Simulation summary

We ran MACE-MPA-0 (machine-learned potential) on Ni3AgCu2In2 (R3m) (remark: without LO-TO splitting) and found that its highest Γ-point phonon frequency is 199 1/cm.
We ran PET-OMat-S (machine-learned potential) on strontium niobium boride (SrNbB$_{4}$) (P6/mmm, No. 191) (remark: without LO-TO splitting) and found that its highest Γ-point phonon frequency is 746 1/cm.
When intermetallic Ru$_{4}$Pd$_{4}$Ni (I4/mmm, No. 139) (+2% uniaxial deformation along [001]) is calculated with r²SCAN, the average transverse strain is -0.684 %.
We ran HSE on zinc lead titanium nitride (ZnPbTi$_{4}$N$_{2}$) (P$\bar{6}$m2, No. 187) and found that its electronic DOS in a window of about ±0.2 eV centered on the Fermi energy is 0.449 states/eV per atom.
We ran LDA on titanium molybdenum nitride (Ti$_{3}$MoN$_{4}$) (R$\bar{3}$m, No. 166) and found that its electronic DOS in a window of about ±0.2 eV centered on the Fermi energy is 0.483 states/eV per atom.
We ran PBEsol0 on vanadium molybdenum oxide (V$_{2}$MoO$_{8}$) (Cmm2, No. 35) and found that its calculated energy gap is 2.73 eV.
When barium gold vanadium selenide (BaAu$_{2}$VSe$_{4}$) (I222, No. 23) (spins antiparallel between neighbouring (110) planes) is calculated with GGA-PBEsol, the electronic DOS in a window of about ±0.4 eV centered on the Fermi energy is 0.358 states/eV per atom, the maximum site-projected spin moment is 0.988 μB and the ΔE with respect to the FM-initialized state is 20.38 meV per V atom.
We ran r²SCAN+D3(BJ) on titanium zirconium platinum sulfide (TiZrPtS$_{6}$) (P3m1, No. 156) (at 2 GPa) and found that its average volume per atom is 19.2 Å^3/atom.
We ran r²SCAN on Co8Mn3AlGa4 (Pm-3m) and found that its average volume per atom is 11.6 Å^3/atom.
We ran OFR2 on intermetallic Pd$_{2}$AuAgSn$_{4}$ (P$\bar{3}$m1, No. 164) (+0.5% uniaxial deformation along [0001]) and found that its electronic DOS in a window of about ±0.2 eV centered on the Fermi energy is 0.366 states/eV per atom, its strain energy is -0.039 meV/atom and its uniaxial stress (tension positive) is 0.435 GPa.
When LuTeF (P-1) (on the lattice of InTeF) is calculated with HSE06+D3(BJ), the calculated energy gap is 2.70 eV.
We ran GGA-PBEsol on KAlHfTiO$_{6}$ (F$\bar{4}$3m, No. 216) and found that its lowest ω$_{opt}$(Γ) (< 0 if imaginary) is -351.8 1/cm.
We ran r²SCAN on Sc5Ag4Cd (P4/mmm) and found that its average volume per atom is 20.4 Å^3/atom.
We ran BEEF-vdW on intermetallic Mn$_{3}$Fe$_{3}$PtCo (P4mm, No. 99) ((001) in-plane biaxial strain of +1.5%, no out-of-plane cell relaxation) (remark: doubtful) and found that its electronic DOS in a window of about ±0.2 eV centered on the Fermi energy is 1.240 states/eV per atom, its spin polarisation near the Fermi level is -15.01 % and its maximum site-projected spin moment is 2.354 μB.
When ordered Rb$_{0.5}$K$_{0.5}$HSO$_{3}$ (P1, No. 1) is calculated with PET-OMAD-S (machine-learned potential), the average volume per atom is 14.4 Å^3/atom.
We ran HSE on ordered In$_{0.5}$Al$_{0.5}$BN$_{2}$ (I$\bar{4}$2m, No. 121) and found that its electron band mass is 0.37 m_e.
We ran r²SCAN on 2H-copper aluminum oxide (P6$_{3}$/mmc, No. 194) ([1$\bar{1}$00]–[0001] shear strain: +2.25%) and found that its strain energy is 0.654 meV/atom and its shearing stress is 0.928 GPa.
We ran r²SCAN on Y5Mn3Sb8 (R-3m) and found that its mass density is 5.965 g/cc, its average nearest-neighbor distance ⟨d$_{NN}$⟩ is 2.970 Å, its unit-cell parameter a is 8.594 Å, its c-axis length is 20.68 Å and its ⟨d$_{NN}$⟩ (Mn site, 6-fold coordination) is 2.920 Å.
When Be2Ge2P3As (C2) is calculated with GGA-PBEsol, the electron band mass is 0.33 m_e.
We ran r²SCAN on BaMoPO6 (P-31c, no. 163) and found that its average volume per atom is 13.7 Å^3/atom.
When CB$_{4}$Cl$_{6}$O (R3m, No. 160) (at 1.5 GPa) is calculated with r²SCAN+D3(BJ), the average volume per atom is 19.2 Å^3/atom. As measured, CB4Cl6O (R3m) at ambient pressure has a volume of 22.69 Å³/atom (292 K, diffraction).
When C$_{14}$H$_{12}$O$_{8}$S$_{4}$ (P$\bar{1}$, No. 2) (+2% biaxial strain parallel to (001)) is calculated with HSE06+D3, the calculated minimum vertical band gap is 1.830 eV.
We ran SCAN on yttrium titanium nitride (Y$_{3}$TiN) (Pm$\bar{3}$m, No. 221) (remark: doubtful: it includes the strain energy of another functional's geometry) and found that its formation energy from the elements is -0.65 eV atom⁻¹.
When ScBi (P213) is calculated with PET-OMAD-S (machine-learned potential), the G$_{Hill}$ is 35.69 GPa, the Hill-averaged Young's modulus is 90.91 GPa, the c$_{11}$ is 124.3 GPa, the c$_{12}$ is 38.22 GPa, the c$_{44}$ is 31.49 GPa and the Poisson's ratio (Voigt–Reuss–Hill average) is 0.274.